N1 W1 [Pm$\bar{3}$m]; the RPA on formation and cohesion (on r2SCAN's orbitals); formation energy in the random phase approximation: -0.35 eV per atom; E$_{coh}$ (RPA): 6.95 eV per atom; vs expt.: N1 W1 (δ, WC-type, P-6m2): formation enthalpy -24.5 kJ/mol (298 K)
NaEuNb2O6 [Fm-3m]; r2SCAN; V/N: 13 Å³ per atom
SrYCuFeO5 [P4/nmm]; r2SCAN+U; shear modulus: 65 GPa; E: 170 GPa
Cr1 Ga3 Te6 [P2$_1$/m]; HSE06+D3; maximum local magnetic moment: 3.25 Bohr magnetons; magnetization: 0.12 T
Fe3 Ni24 Si5 [Pm$\bar{3}$m]; r2SCAN; calculated density: 8.42 g/cm3; decomposition energy (negative if stable): 29 meV/atom; energy of cohesion: 4.95 eV per atom; density of states at the Fermi level: 0.65 per eV per atom
CdZn4O5 [Cmc21]; r2SCAN; formation enthalpy: -1.5 eV per atom
O5 Pm1 Sc1 Si1 [C2/c]; r2SCAN; formation enthalpy: -3.5 eV per atom
Ni3 Sc3 Y2 [C2/m]; r2SCAN; V/N: 20 Å³ per atom
C15 ZrCo2 [Fd-3m]; r2SCAN; V/N: 14 Å³ per atom; vs expt.: volume 13.89 Å³/atom (diffraction)
Fe1 Hf1 Ni1 O5 [Pbam]; r2SCAN+U; formation enthalpy: -2.2 eV per atom
Co2 Pd13 Ti5 [P4/mmm]; r2SCAN; shear modulus: 95 GPa; E: 244 GPa
Au5 La3 Si2 [P2$_1$/m]; r2SCAN; calculated density: 10.43 g/cm3; decomposition energy (negative if stable): 47 meV/atom; energy of cohesion: 4.65 eV per atom; density of states at the Fermi level: 0.58 per eV per atom
Ba2 H3 La1 O6 Ti3 [P4/mmm]; r2SCAN; bulk elastic modulus: 128 GPa
Ir1 O7 Ru2 [Cc]; r2SCAN+rVV10; formation enthalpy: -1.0 eV per atom
Cr1 Cu1 Li1 O4 Zn1 [P2/m]; r2SCAN+U; formation enthalpy: -1.8 eV per atom
Sc2WTe5 [P312]; r2SCAN+rVV10; calculated density: 6.50 g/cm3; decomposition energy (negative if stable): 53 meV/atom; energy of cohesion: 4.56 eV per atom; density of states at the Fermi level: 0.08 per eV per atom